Within mTASK, the (110) surface plane of N2 S2 Sr5 in No. 12 (13.4 Å thick film) (remark: doubtful) is found to have a theoretical smallest direct gap of 2.406 eV. As measured, Ge2 Hf1 (Cmcm) has a volume of 18.03 Å³/atom (diffraction). Ge2 Hf1 in No. 180 was studied in PBEsol, where its volume equals 17 Å³ per atom. Within LDA, substitutional Sb on the Se site in Pb8 S1 Se3 Te4 in No. 166 (1 of 6 replaced) (remark: doubtful: it includes the strain energy of another functional's geometry) is found to have a substitution energy of 1.6 eV. A (010) film of TiIr (about 8 Å thick ({110} on the underlying tetragonal axes)) was studied in LDA, where its density of states within about 0.2 eV of the Fermi level equals 1.037 states/eV per atom.